DFT results

Y4N3 [R-3m] | r²SCAN, from the optical spectrum | plasma frequency ωp of the free electrons 2.85 eV
tetragonal InSnBi [I41md], wavelength: 555, thickness: 200 | PBEsol, from the optical spectrum | plasma frequency ωp of the free electrons 2.17 eV
tetragonal LaAu3In4 [P4/mmm] | r²SCAN+rVV10, from the optical spectrum | plasma frequency ωp of the free electrons 5.51 eV
orthorhombic Ti2Zn3Al3 [Pmmm] | r²SCAN+rVV10, from the optical spectrum | plasma frequency ωp of the free electrons 4.82 eV
hexagonal Y3Th [P63/mmc] | r²SCAN, from the optical spectrum | plasma frequency ωp of the free electrons 2.81 eV
orthorhombic La3IrSn [Pnma] | r²SCAN, from the optical spectrum | plasma frequency ωp of the free electrons 2.25 eV
orthorhombic Cu2Te3 [Pmma], wavelength: 633, thickness: 10 | r²SCAN, from the optical spectrum | plasma frequency ωp of the free electrons 3.55 eV
orthorhombic Li2Sr2Ge3 [Cmcm], wavelength: 633, thickness: 10 | PBEsol, from the optical spectrum | plasma frequency ωp of the free electrons 2.65 eV
In4SnBi4 [I4/m] | r²SCAN+rVV10, from the optical spectrum | plasma frequency ωp of the free electrons 6.25 eV
rhombohedral Fe6CoAl [R-3m] | r²SCAN, from the optical spectrum | plasma frequency ωp of the free electrons 4.84 eV
orthorhombic SmPdSn [Pnma] | r²SCAN, from the optical spectrum | plasma frequency ωp of the free electrons 3.51 eV
NiSi2 [Fm-3m] | r²SCAN, from the optical spectrum | plasma frequency ωp of the free electrons 5.37 eV [expt.: plasma energy = 4.6 eV (Drude fit to optical constants)]
monoclinic LaMg3Ir [P21/m] | r²SCAN, from the optical spectrum | plasma frequency ωp of the free electrons 3.11 eV
orthorhombic AlZr6N4 [Cmcm] | r²SCAN+rVV10, from the optical spectrum | plasma frequency ωp of the free electrons 3.04 eV
Sr3Zn8 [Immm] | r²SCAN, from the optical spectrum | plasma frequency ωp of the free electrons 4.76 eV
Heusler Co2TiGe | r²SCAN, from the optical spectrum | plasma frequency ωp of the free electrons 2.95 eV